hexagonal lithium orthovanadate (Li₃VO₄) (P6₃mc) by r²SCAN -> density ρ 2.70 g cm⁻³, energy relative to competing phases -149 meV atom⁻¹, cohesive energy (E_coh) 5.15 eV per atom
monoclinic AlLa₂NiO₆ (P2₁/c) by PBEsol+DMFT at 600 K, paramagnetic -> maximum instantaneous local moment along a single axis (DMFT) 1.75 μB, largest long-lived local moment along one axis in paramagnetic DMFT 1.6 μB, DMFT band gap in the paramagnetic phase 0.9 eV
tetragonal S₄V₅ (I4/m) by PBE -> cell volume per atom 14.2 Å³/atom [lab value: volume = 14.47 Å³/atom (diffraction)]
monoclinic Mn₃Ni₂O₈ (C2/m) by HSE06 -> E_f -1.61 eV per atom
orthorhombic sodium gallate (NaGaO₂) (Pna2₁) by r²SCAN -> density ρ 3.95 g cm⁻³, cohesive energy (E_coh) 4.46 eV per atom [lab value: density = 3.91 g/cm³ (β-NaFeO2 type)]
rhombohedral Co₉H₃Ni₄ (R3̄m) by r²SCAN (remark: the magnetic order is undecided) -> maximum on-site magnetic moment 1.97 μB, μ_0M_s 1.40 T, abs((N_↑ − N_↓)/(N_↑ + N_↓)) at EF 59 %, ferromagnetic stabilization energy relative to the lowest competing magnetic order 1 meV per magnetic atom
monoclinic BiNa₃O₅Sn (C2/m) by DD-r²SCANH with spin-orbit coupling -> calculated Eg 4.48 eV
orthorhombic holmium(III) hydroxide (Ho(OH)₃) (Imm2) by r²SCAN+rVV10 (remark: 4f levels left out) -> calculated Eg 4.87 eV